Formula; Symmetry; System; Functional; Magnetization M [Bohr magnetons per atom]; observed
SmRuSi; P4/nmm; +2.4% biaxial strain in the (001) plane, other dimensions held; DFT (PBEsol); 2.02; unstrained SmRuSi (P4/nmm): saturation moment per atom = 0.05 μB (magnetization)
BiLa2FeO6; R-3, No. 148; -; PBE+U; 0.50; -
Co2CuScS4; P4/mmm, No. 123; -; DFT (PBEsol); 0.15; -
Au2FeSiS4; -; ultrathin sheet; DFT (PBEsol); 0.50; -
Al2MnTe4; I-42m, No. 121; shear strain of +3.6% between the [001] and [100] directions; HSEsol; 0.00; -
FeMn2Cs5O6; I-42d, No. 122; -; PBE+U; 0.36; -
TiZr2Se6; Immm; -; HSE06 hybrid DFT; 0.11; -
MoMnN2; P63/mmc, No. 194; -; r2SCAN meta-GGA; 0.66; -